According to DFT-PBEsol, Cu2ZnSnS4 (I-42m) (+2.25% biaxial strain in the (110) plane, other dimensions held) has a calculated band gap of 0.00 eV. According to DFT-PBEsol, diamond-cubic Ge (Fd-3m, cubic) (remark: without LO-TO splitting) has a highest phonon wavenumber at q = 0 (without LO–TO splitting) of 286 cm⁻¹. As measured, it has a highest zone-centre phonon of 300.6 cm⁻¹ (diamond, Raman). According to DFT (LDA), Li5NCl2 (R-3m, rhombohedral) (at 6 GPa) has a calculated band gap of 1.95 eV. According to DFT-PBE, GaIn3P4 (Cm, monoclinic) (-1% biaxial strain in the (100) plane) has an a-axis length of 15.34 Å, a b lattice parameter of 4.082 Å, a lattice constant c of 7.078 Å, a ρ_calc of 4.538 g cm⁻³, an average nearest-neighbour interatomic distance of 2.473 Å and a shortest In nearest-neighbour distance of 2.520 Å. According to WC, SnSi2CGe2 (Imm2, orthorhombic) (+1.5% shear strain between [001] and [100]) has a calculated band gap of 0.00 eV. According to DFT-PBEsol, ZnBeSe2 (P3m1, trigonal) (+4.5% shear strain between [1-100] and [0001]) has a strain energy of 3.845 meV/atom and a shear stress component of 1.390 GPa. At the PBE+U level, FeMnRb2F8 (P2_1/c, monoclinic) shows an average volume per atom of 16.1 A^3/atom. At the HSE06@PBE level, Ge2SeTe (P2_1/m, monoclinic) shows a calculated direct gap E_g,dir of 0.513 eV. According to DFT-PBEsol, Sc2AlGa3N6 (Cm) (at 1.5 GPa) has a calculated band gap of 1.93 eV. At the PBE+D3(BJ) level, Mo4S5Se3 (Pm, monoclinic) (-0.8% biaxial strain in the (001) plane) shows an a-axis length of 5.483 Å, a b lattice parameter of 3.170 Å, a lattice constant c of 12.45 Å, a ρ_calc of 5.995 g cm⁻³, an average nearest-neighbour interatomic distance of 2.425 Å and a shortest S nearest-neighbour distance of 2.389 Å. According to SevenNet-0 (machine-learned potential), 10H-ZnS (P6_3mc, hexagonal) (-2.4% uniaxial strain along [0001]) has an average volume per atom of 20.0 A^3/atom. In experiments on unstrained ZnS (10-layer polytype, P63mc), the volume is 19.76 Å³/atom (diffraction). At the GW (G₀W₀@LDA) level, 2H-WSe2 (P6_3/mmc, hexagonal) (+0.5% biaxial strain in the (0001) plane) (remark: doubtful) shows a calculated band gap of 1.48 eV. In the lab, unstrained WSe2 (P63/mmc) shows a band gap of 1.2 eV (indirect).